DFT results

r²SCAN predicts that Al<sub>2</sub>MgSe<sub>2</sub>S<sub>2</sub> [R-3m] has a bulk modulus K of 27 GPa.
G0W0@r2SCAN (with r2SCAN's spin-orbit coupling added) predicts that SnCdAg<sub>2</sub>Se<sub>3</sub>S [Cm] has a calculated E<sub>g</sub>^dir (G0W0+SOC) of 0.70 eV and a calculated ΔE<sub>g</sub> (direct minus fundamental, SOC-corrected G0W0) of 0.00 eV.
r²SCAN predicts that Li2LaZn2Si2 [R-3m] has a bulk modulus K of 54 GPa.
r2SCAN+rVV10 predicts that Ga<sub>4</sub>Ge<sub>3</sub>O<sub>12</sub> [P-1] has a crystal density of 6.36 g/cm³, a decomposition energy (negative if stable) of 126 meV per atom and a cohesive energy E<sub>c</sub> of 4.98 eV per atom.
r²SCAN gives Pt<sub>6</sub>MnTa [P4/mmm] a crystal density of 19.03 g/cm³, a decomposition energy (negative if stable) of 12 meV per atom, a cohesive energy E<sub>c</sub> of 6.34 eV per atom and an electronic DOS g(E<sub>F</sub>) of 0.46 per eV per atom.
r²SCAN predicts that NaK<sub>3</sub>P<sub>2</sub>O<sub>6</sub>F<sub>2</sub> [P-3m1] has a V/N of 15 Å^3/atom. In the lab, it shows a volume of 15.14 Å³/atom (diffraction).
r²SCAN predicts that Mg3(BO3)(OH)2F [Pm] has a bulk modulus K of 116 GPa.
r²SCAN predicts that B2 FeTi has an E<sub>f</sub> of -0.2 eV per atom. In experiments on it, the formation enthalpy is -45 kJ/mol, or -0.2332 eV/atom (298 K, solution calorimetry in liquid Al).
r²SCAN predicts that the (1 1 1) NbCa<sub>2</sub>O<sub>4</sub> surface [Pbam] has a specific surface energy of 1.0 J/m².
r²SCAN predicts that the (10-10) surface of ZnMoN2 [P63mc] has a work function of 4.8 eV.
DFT (HSE06) gives VB2O4 [C2/c] a HSE06 starting-point band gap for G0W0 of 4.88 eV.
r²SCAN gives PtMg<sub>2</sub>Si [P6<sub>3</sub>/mmc] an E<sub>f</sub> of -0.7 eV per atom.
r²SCAN gives the (201) surface of Fe7Ni5 [Cmmm] a specific surface energy of 2.2 J/m².
HSE gives ZrSe2Cl2 [C2/m] a calculated direct band gap of 1.76 eV and a calculated band gap in the presence of spin-orbit coupling of 1.68 eV.
r²SCAN predicts that Fe<sub>11</sub>MoSm [Imm2] has a bulk modulus K of 138 GPa.
the Wannier-Mott model (on r2SCAN's masses and permittivity) predicts that BaCdS2 [Pnma] (remark: by the Wannier-Mott model) has a S<sub>1</sub> exciton binding energy on the G₀W₀ band structure of 0.102 eV.
r2SCAN+rVV10 gives CdAgNaS<sub>2</sub> [P2/m] a V/N of 21 Å^3/atom.
r²SCAN predicts that Rb<sub>2</sub>P<sub>2</sub>S<sub>6</sub> [Immm] has a rigidity modulus of 6 GPa and a modulus of elasticity of 15 GPa.
r2SCAN+rVV10 predicts that AsTe [Fm-3m] has a pressure coefficient of the highest zone-center phonon frequency of 5.78 cm⁻¹ per GPa, a mode Grüneisen parameter of the highest-frequency zone-center phonon of 2.79, a lowest Grüneisen coefficient of Brillouin-zone-centre vibrations with frequencies exceeding 50 cm⁻¹ of 2.79, a bulk modulus under hydrostatic pressure of 71 GPa and a highest Γ-point phonon frequency without LO–TO splitting of 147 cm⁻¹.
the RPA on the spins' coupling (on r2SCAN+U's orbitals) predicts that Co<sub>2</sub>SrF<sub>6</sub> [P-31m] (remark: too small to rank the orders) has a RPA ferromagnetic stabilization energy of 0.0 meV per magnetic atom.
the RPA on the bulk modulus (on r2SCAN's orbitals) gives HgSO4 [F-43m] a RPA bulk modulus of 62 GPa.
r²SCAN gives the (1 1 2) MnLi<sub>2</sub>SiS<sub>4</sub> surface [I-4] a specific surface energy of 0.7 J/m².
r²SCAN gives ZnAs [Pbca] a total magnetic moment per atom of 0.0 μB/atom.
r²SCAN predicts that Cu<sub>3</sub>BiSe<sub>4</sub> [I-42m] has a total magnetic moment per atom of 0.0 μB/atom.
r2SCAN+rVV10 gives TeBr [C2/m] a rigidity modulus of 10 GPa and a modulus of elasticity of 26 GPa.
the RPA on formation and cohesion (on r2SCAN's orbitals) gives Al<sub>2</sub>MgSiN<sub>4</sub> [I-42m] a RPA formation energy of -1.42 eV per atom and a RPA atomization energy per atom of 5.34 eV per atom.
r²SCAN predicts that the (10-12) AlCo<sub>3</sub>Fe<sub>2</sub> surface [P-3m1] has a work function of 4.8 eV.
r²SCAN predicts that the (0 1 1) ordered Ga<sub>0.25</sub>Al<sub>0.75</sub>N surface [Pm] has a specific surface energy of 2.3 J/m².
r2SCAN+rVV10 predicts that the (0 0 1) BiSr<sub>2</sub> surface [I4/mmm] has a specific surface energy of 0.5 J/m².
HSE gives NiBa<sub>3</sub>O<sub>4</sub> [R-3c] a calculated E<sub>gap</sub> of 3.6 eV.
HSE predicts that InYSe<sub>2</sub> [R-3m] has a calculated E<sub>gap</sub> of 1.2 eV.
PBEsol+Gutzwiller predicts that Ti4MoC4 [I4/m] (bands: pbesol) has a DFT+Gutzwiller mass renormalization of 1.05, a γ per f.u. (Gutzwiller) of 9.4 mJ/(mol K²) and a single-axis root-mean-square local moment of the most magnetic atom in the Gutzwiller approximation of 1.70 μB.